ordered Hf₀.₅Zr₀.₂₅Ti₀.₂₅O₂ (#111) was studied in PBEsol, where its V/N equals 10.6 Å^3/atom.
Ga₆WTa (#12) was studied in r2SCAN, where its theoretical electronic band gap equals 0.00 eV.
Within PBE, ordered Ta₀.₂₅Nb₀.₇₅O₂ (#12) is found to have a shortest center-to-vertex distance in the O coordination polyhedron of 2.017 Å and a first-shell O bond distance (max.) of 2.089 Å.
Within PBE, Mg₅CoO₆ (#156) is found to have a V/N of 12.3 Å^3/atom.
Within r2SCAN, a free-standing 2D crystal of Bi₂MnTe₄ is found to have a theoretical electronic band gap of 1.06 eV.
Within PET-OMat-S (machine-learned potential), ordered VS₁.₇₅Se₀.₂₅ (#160) is found to have an E_form of -0.78 eV per atom.
Within Tersoff (force field), ordered Ge₀.₇Si₀.₃ (#160) (+1.6% biaxial strain in the (10-10) plane, other dimensions held) is found to have a strain energy of 6.895 meV/atom and a ⟨σ_∥⟩ (tension positive) of 3.053 GPa.
ferroelectric NbLiO₃ was studied in LDA, where its V/N equals 10.2 Å^3/atom. Experimentally, it has a volume of 10.62 Å³/atom (293 K, diffraction).
TaFeBa₂O₆ (#123) was studied in PBEsol, where its near-Fermi-level density of states (DOS, window half-width ≈ 0.2 eV) equals 0.234 states/eV per atom, its spin polarization near the Fermi level equals -50.72 % and its maximum local spin moment equals 3.256 μ_B.
NiWTi₂Si₄ (#6) (-2% biaxial strain in the (100) plane) was studied in MACE-MPA-0 (machine-learned potential), where its V/N equals 13.5 Å^3/atom.
AlCuSe₂ (#166) was studied in PBE+D3(BJ), where its V/N equals 21.6 Å^3/atom. In experiments on AlCuSe2 (I-42d), the volume is 21.54 Å³/atom (diffraction).
MoTeSe (R3m) (+2% biaxial strain in the (0001) plane) was studied in r2SCAN+rVV10, where its V/N equals 23.7 Å^3/atom.
Within r2SCAN, rutile TiO₂ (+1.5% uniaxial strain along [001]) is found to have a theoretical electronic band gap of 2.20 eV. Measurements on unstrained TiO2 (rutile, P42/mnm) find a band gap of 3.0 eV (bulk).
AuTe2I (Pmma) (-0.8% uniaxial strain along [010]) was studied in PBEsol, where its strain energy equals 0.440 meV/atom and its uniaxial stress (tension positive) equals -0.623 GPa.
Within PBEsol, rhombohedral perovskite NbKO₃ (-1% uniaxial strain along [11-20]) is found to have a V/N of 12.8 Å^3/atom. Experiment gives unstrained NbKO3 (P4mm) a volume of 12.98 Å³/atom (diffraction).
Within revPBE, a free-standing 2D crystal of WNbS₂Se₂ (-0.8% biaxial strain in its plane) is found to have a near-Fermi-level density of states (DOS, window half-width ≈ 0.2 eV) of 0.524 states/eV per atom.
Within PBE, TaNbBi2 (Imm2) is found to have a lowest zone-centre optic mode frequency (negative when imaginary) of 75.94 1/cm.
Within LDA, ordered Ga₀.₂₅Al₀.₇₅Sb (#25) (at 8 GPa) (remark: doubtful: the k-mesh, or the interpolation on it, may be too coarse) is found to have a near-Fermi-level density of states (DOS, window half-width ≈ 0.2 eV) of 0.440 states/eV per atom.
Within SevenNet-0 (machine-learned potential), ordered Mg₀.₂₅Cd₀.₂₅Zn₀.₅S (#156) (-1% biaxial strain in the (0001) plane) is found to have a V/N of 22.1 Å^3/atom.
Within PET-MAD-S 1.6 (machine-learned potential), ZrTi2PdSi4 (Pm) (+3% uniaxial strain along [010]) is found to have a strain energy of 6.581 meV/atom and a uniaxial stress (tension positive) of 4.349 GPa.
Within vdW-DF2, VTaO₄ (#65) is found to have a density of states at the Fermi level of 0.519 states/eV per atom, a spin polarization near the Fermi level of 99.99 % and a maximum local spin moment of 1.829 μ_B.
Within PBEsol, Ga₃Ge (#12) is found to have an E_form of 0.05 eV per atom.
Within PET-OMat-S (machine-learned potential), Al3As2Sb (Imm2) is found to have a Hill shear modulus of 35.52 GPa, an isotropic Young's modulus in the Voigt–Reuss–Hill (VRH) scheme of 89.07 GPa, an isotropic Poisson ratio (VRH) of 0.254, a theoretical Vickers hardness (H_v, empirical model) of 5.364 GPa, a longitudinal wave velocity of the polycrystalline aggregate of 5.315 km/s and a transverse wave speed c_T in a polycrystalline solid of 3.054 km/s.
Within PBE, CaMn2Sb2 (P-3m1) (-2.4% biaxial strain in the (0001) plane) is found to have a maximum local spin moment of 3.479 μ_B. In experiments on unstrained CaMn2Sb2 (P-3m1), the ordered moment is 3.46 μB (for Mn, neutron diffraction).
HCoSe₂ (#63) (at 10 GPa) was studied in rSCAN, where its near-Fermi-level density of states (DOS, window half-width ≈ 0.2 eV) equals 0.336 states/eV per atom.
Nb₃Te₅Se (#8) was studied in PBE, where its density equals 7.272 g/cm^3, its mean nearest-neighbor separation equals 2.721 Å, its a-axis lattice constant equals 19.80 Å, its lattice constant b equals 3.621 Å, its c lattice constant equals 6.345 Å and its ∠(a, c) of the conventional cell equals 91.74 °.
Within PBEsol, cubic AlLaO₃ (#221) (+1% uniaxial strain along [001]) is found to have a theoretical electronic band gap of 3.22 eV. In the lab, unstrained AlLaO3 (R-3c) shows a band gap of 5.6 eV (single crystal, optical measurement).
Within LDA, ordered Cd₀.₅Hg₀.₅S₀.₅Te₀.₅ (#25) is found to have a lowest zone-centre optic mode frequency (negative when imaginary) of 25.57 1/cm.
Within MACE-MPA-0 (machine-learned potential), ordered Mg₀.₄Zn₀.₆Se (#160) is found to have a Hill shear modulus of 21.38 GPa, an isotropic Young's modulus in the Voigt–Reuss–Hill (VRH) scheme of 56.37 GPa, an elastic stiffness coefficient c11 of 83.03 GPa, an elastic stiffness coefficient c12 of 41.06 GPa, an elastic stiffness coefficient c13 of 30.43 GPa and an elastic stiffness coefficient c33 of 95.74 GPa.
Within r2SCAN, SnHfTe₂Se₂ (#5) (+0.75% uniaxial strain along [100]) is found to have an a-axis lattice constant of 8.938 Å, a lattice constant b of 11.10 Å, a c lattice constant of 6.240 Å, a density of 5.320 g/cm^3, a mean nearest-neighbor separation of 2.600 Å and a shortest center-to-vertex distance in the Hf coordination polyhedron of 2.510 Å.
Within PBE+D3(BJ), WSSe (#187) (at 3 GPa) (remark: without LO-TO splitting) is found to have a maximum zone-center phonon frequency (no LO-TO splitting) of 436 1/cm. When WSSe (Janus 2H-type monolayer, P3m1) is measured, the highest zone-centre phonon is 420 cm⁻¹ (monolayer, 298 K, Raman).
Cs2Cd2Cl3Br3 (P-6m2) (+3% biaxial strain in the (10-10) plane) was studied in PET-OMAD-S (machine-learned potential), where its strain energy equals 4.997 meV/atom and its ⟨σ_∥⟩ (tension positive) equals 0.780 GPa.